crystal; space group; system; method; remark; result; experiment
AsOF; No. 9; biaxially strained by +2% in the (100) plane; PBEsol+D3; -; me* 0.86 m0; -
CsZnCoH₆; No. 149; -; DFT-HSE06; -; calculated smallest direct gap 3.588 eV; -
Cu3Au-type TiIr₃; -; external pressure of 2 GPa; DFT (LDA); -; "density of states N(E) averaged over approximately EF ± 0.2 eV 0.654 states/eV per atom; ⟨vF⟩ 5.083 10⁵ m/s; shear modulus (VRH average) 198.5 GPa; Young's modulus (Voigt–Reuss–Hill average) 501.5 GPa; C11 520.8 GPa; C12 268.7 GPa"; -
monoclinic Cu₂SiS₃; -; -; DFT-HSE06; -; calculated smallest direct gap 2.599 eV; band gap 2.56 eV (powder)
beta-Al2TiO5; Cmcm; -; DFT-r2SCAN; -; volume per atom 10.1 Å³ per atom; -
AIS (AgInS₂); No. 156; fixed AgInSe₂ cell; DFT-r2SCAN; without LO-TO splitting; highest phonon wavenumber at q = 0 (without LO–TO splitting) 298 1/cm; -
AgNi₃Cu₂; No. 164; fixed CoNi₃Cu₂ cell; DFT-HSE06; doubtful: the cell isn't fully relaxed; "density of states N(E) averaged over approximately EF ± 0.4 eV 0.235 states/eV per atom; spin polarisation of the electronic states near the Fermi level 5.48 %; largest local spin magnetic moment μ_spin 0.907 μB"; -
SrScAg₂Ga₂; No. 164; -; SevenNet-l3i5 (machine-learned potential); -; lowest zone-center optical phonon frequency (negative if imaginary) 63.58 1/cm; -